1. LiFeHf2O6 (No. 146): DFT-HSE06 (remark: doubtful: two programs disagree under PBEsol) E_form -2.84 eV/atom
2. HfPtSi (No. 62): DFT-PBEsol E_form -1.18 eV/atom
3. FrInS2 (No. 15): vdW-DF-cx (remark: doubtful: it includes the strain energy of another functional's geometry) E_form -0.99 eV/atom
4. Sr2Ca3Bi2O2 (P-4m2): MACE-MPA-0 (machine-learned potential) E_form -1.81 eV/atom
5. RhCu2Mg3 (No. 123): rVV10 E_form -0.26 eV/atom
6. Sc2Se3 (No. 62): r2SCAN+D3(BJ)-ATM E_form -1.86 eV/atom
7. In2GaAlSb4 (No. 82): DFT (LDA) (remark: doubtful: it includes the strain energy of another functional's geometry) E_form -0.11 eV/atom
8. B11 TiAg (P4/nmm): DFT-r2SCAN E_form -0.06 eV/atom; vs experiment: formation enthalpy = -3.199 kJ/mol (powder, direct synthesis calorimetry)
9. TiNb3C2 (No. 156): SevenNet-0 (machine-learned potential) E_form -0.59 eV/atom
10. AuGeSb (P213): DFT-r2SCAN E_form 0.01 eV/atom
11. Mg4CuGa (No. 97): PET-OMat-S (machine-learned potential) E_form -0.12 eV/atom
12. ZrPt6Si4 (P-6m2): DFT-PBEsol E_form -0.82 eV/atom
13. Cr7Al2 (P-3m1): DFT-r2SCAN E_form 0.15 eV/atom
14. In5AlAs2Sb4 (P3m1): PBEsol+D3(BJ) (remark: doubtful: it includes the strain energy of another functional's geometry) E_form -0.02 eV/atom
15. LaIrBiO6 (No. 149): DFT-PBEsol E_form -1.66 eV/atom
16. Ti3TaGa2C2 (No. 156): DFT-r2SCAN E_form -0.84 eV/atom
17. W4Cu (No. 87): DFT-r2SCAN E_form 0.33 eV/atom
18. YSH (P-6m2): DFT (LDA) E_form -1.79 eV/atom
19. K2LiP (No. 160): PET-OMat-S (machine-learned potential) (remark: doubtful: it relaxed to a cell whose proportions differ from the given one's by over 8%) E_form -0.33 eV/atom
20. OsOI2 (Immm): r2SCAN+D3(BJ) E_form -0.54 eV/atom
21. Sc4CSe3 (No. 65): DFT-HSE06 E_form -1.59 eV/atom
22. SrPbSSe (R3m): DFT-HSE06 E_form -1.42 eV/atom
23. Ni2CuTi (No. 139): DFT-HSE06 (remark: doubtful: it includes the strain energy of another functional's geometry) E_form -0.31 eV/atom
24. AgAl2S3I (No. 8): DFT-r2SCAN E_form -1.00 eV/atom
25. La4NiGa3 (No. 25): DFT-HSE06 E_form -0.56 eV/atom
26. Ga5AsSb4 (Cm): DFT-PBEsol E_form -0.15 eV/atom
27. CaLa2CuAl3Ge2 (No. 38): DFT-PBEsol E_form -0.58 eV/atom
28. HgZn3S2Te2 (R3m): DFT (LDA) E_form -0.48 eV/atom
29. Ga4BrCl3 (No. 8): HSE06+D3(BJ) (remark: doubtful: it relaxed to a cell whose proportions differ from the given one's by over 8%) E_form -0.80 eV/atom
30. Sc2Rh3Ge (R-3m): MACE-MPA-0 (machine-learned potential) E_form -0.88 eV/atom
31. Y2PdRh (P4/mmm): PET-OMAD-S (machine-learned potential) E_form -0.85 eV/atom
32. Ge2BiNbO6 (No. 146): DFT-PBEsol (remark: doubtful: it includes the strain energy of another functional's geometry) E_form -1.61 eV/atom